Simulation summary

Task: estimate the HSE result for NaHf2N3 (space group Fddd).
Answer: calculated energy band gap 1.66 eV

Task: estimate the r²SCAN result for a Hᵢ center in rhombohedral Mn₃Fe₉Sn₈ (space group R-3m).
Answer: binding energy Eb of one inserted H atom 0.14 eV, effective volume of one added hydrogen atom -1.2 Å^3, net cell magnetic moment change ΔM for one added H atom -0.52 Bohr magnetons and decrease in total magnetic moment on adding one H atom 0.52 Bohr magnetons

Task: estimate the r²SCAN result for triclinic Ni₃IrAs₃Se₅ (space group P1).
Answer: average volume per atom 17.5 Å^3/atom

Task: estimate the r²SCAN result for Heusler Pd2ZrAl (space group Fm-3m).
Answer: density 8.30 g cm⁻³, cohesive energy Ec 5.20 eV/atom and Fermi-level density of states 0.644 per eV per atom

Q: What does r2SCAN+rVV10 give for a V_S⁰ center in monoclinic Ba₂ScS₃ (space group C2/m) (S-rich)?
A: The formation energy E_f is 4.94 eV.

Q: What does HSE give for chrysoberyl-type BeCr₂O₄?
A: The calculated lowest direct bandgap is 4.66 eV, the density is 4.68 g cm⁻³ and the formation energy with respect to competing phases is -21 meV per atom.
When BeCr2O4 (Pnma) is measured, the density is 4420 kg/m³, or 4.42 g/cm³.

Q: What does r²SCAN give for rhombohedral BaTa₂O₃(PO₄)₂ (space group R-3m)?
A: The average volume per atom is 14.7 Å^3/atom.

Q: What does r²SCAN give for the (0 1 3) surface plane of orthorhombic Ni₂Pb₃Bi₄ (space group Pmn2₁) (no spin)?
A: The E_surf is 0.21 J/m2.

Task: estimate the r²SCAN result for Sr2InSbO6 (space group P21/c).
Answer: E_f -2.42 eV/atom

Q: What does r²SCAN give for the (1 0 0) surface plane of monoclinic Al₁₄P₈Te₉ (space group P2₁)?
A: The E_surf is 0.28 J/m2.

Q: What does r²SCAN give for triclinic Zn₂Ga₂S₅ (space group P1)?
A: The E_f is -0.88 eV/atom.

Q: What does HSE give for orthorhombic GdLuScH₃O₃ (space group Imm2)?
A: The calculated lowest direct bandgap is 4.56 eV, the calculated energy gap including spin-orbit interaction is 4.26 eV, the density is 6.97 g cm⁻³ and the formation energy with respect to competing phases is 60 meV per atom.

Task: estimate the r2SCAN+U result for orthorhombic GdRhTiO₅ (space group Pbam).
Answer: density 6.79 g cm⁻³ and formation energy with respect to competing phases -1 meV per atom

Task: estimate the r2SCAN+rVV10 result for orthorhombic BaCd₂Te₃ (space group Pmn2₁).
Answer: bulk modulus B 32 GPa

Task: estimate the HSE result for rhombohedral SiO₂ (space group R-3c).
Answer: calculated lowest direct bandgap 7.74 eV
Measurements on SiO2 (P42/mnm) find an optical gap of 8.75 eV (single crystal, 290 K, optical absorption threshold).

Q: What does r²SCAN give for orthorhombic CaYPt (space group Pnma)?
A: The modulus of rigidity is 18 GPa and the Young's modulus (Y) is 48 GPa.

Task: estimate the r²SCAN result for trigonal NaZr₇Al₆C₁₀Bi₂ (space group P-3m1).
Answer: density 6.12 g cm⁻³, formation energy with respect to competing phases 32 meV per atom, cohesive energy Ec 6.15 eV/atom and Fermi-level density of states 0.21 per eV per atom

Q: What does r2SCAN+U give for orthorhombic ZnV₃O₈ (space group Ima2)?
A: The average volume per atom is 12.3 Å^3/atom.
In experiments on ZnV3O8 (Iba2), the volume is 12.44 Å³/atom (diffraction).

Task: estimate the r²SCAN result for MgV2B6 (space group R-3m).
Answer: bulk modulus B 244 GPa

Q: What does r²SCAN give for Pb3SnO8 (space group Immm)?
A: The average volume per atom is 13.6 Å^3/atom.

Task: estimate the r²SCAN result for a V_Fe⁰ center in orthorhombic LiFe₂Ir₄Ga (space group Pmm2).
Answer: change in net magnetic moment per vacancy 3.61 Bohr magnetons

Task: estimate the r2SCANh result for monoclinic GeAs (space group C2/m).
Answer: average volume per atom 25.3 Å^3/atom

Q: What does HSE06 with spin-orbit coupling give for 4H-SiC?
A: The HSE06 direct–fundamental gap difference including SOC is 1.24 eV and the HSE06 band gap reduction due to spin-orbit coupling is 0.01 eV.

Task: estimate the r2SCAN+U result for NiO2 (space group R-3m).
Answer: average volume per atom 10.3 Å^3/atom